[vdW-DF-C09] V2TaNbO8 [Pm], spins ferromagnetic: computed band gap = 0.00 eV
[GGA-PBEsol] NbSiC2 [No. 156], uniaxial strain ∥ [1-100]: +1.5%: volume = 12.2 Å³ per atom
[BLYP] fcc Ni: volume = 11.2 Å³ per atom [measured: volume = 10.94 Å³/atom (diffraction)]
[SCAN] NbS2 [No. 205], under 8 GPa pressure: density of states within about 0.4 eV of the Fermi level = 0.782 states/eV per atom
[r2SCAN meta-GGA] Fe6PtAg [P4/mmm]: net moment = 2.18 μB per atom
[PBE+D4] In4P2AsSb [No. 115]: volume = 28.8 Å³ per atom
[r2SCAN meta-GGA] rock salt SiC (remark: doubtful: it includes the strain energy of another functional's geometry): energy of formation = 0.47 eV per atom [measured: SiC (phase not stated): formation enthalpy = -66.98 kJ/mol, or -0.3471 eV/atom (298 K)]
[PET-OMat-S (machine-learned potential)] CoInK2F6 [No. 225]: lowest optical phonon at the zone centre (negative if imaginary) = -67.11 cm⁻¹
[GGA-PBE] AlGa3InSb5 [No. 44], (001) biaxial strain, ε = +1.2%: volume = 31.7 Å³ per atom
[GGA-PBE] SnTiBa2O6 [No. 225], (001) biaxial strain, ε = +1.6%: volume = 14.3 Å³ per atom
[HSE06@PBE] Sn3Si5 [Cm]: computed smallest direct gap = 0.742 eV
[GGA-PBE] Sn3HfO8 [No. 12]: hole mass (harmonic mean over directions) = 1.647 m_e
[DFT-LDA] Ga3P2As [No. 156], +4.5% shear deformation between [11-20] and [0001]: hole mass (harmonic mean over directions) = 0.160 m_e, energy relative to the unstrained cell = 6.046 meV/atom, shear stress = 2.095 GPa
[HSE03] SnPbSSe [No. 11] (remark: doubtful: the step to a band edge, which was taken from another method's bands, may not hold here): computed band gap = 0.00 eV
[GGA-PBEsol] Bi2Te2Se, two-dimensional crystal, -0.8% in-plane biaxial strain: electron affinity = 4.46 eV
[GGA-PBE] ScCuS2 [No. 122]: computed smallest direct gap = 1.373 eV [measured: ScCuS2 (P3m1): smallest direct gap = 2.3 eV (optical absorption)]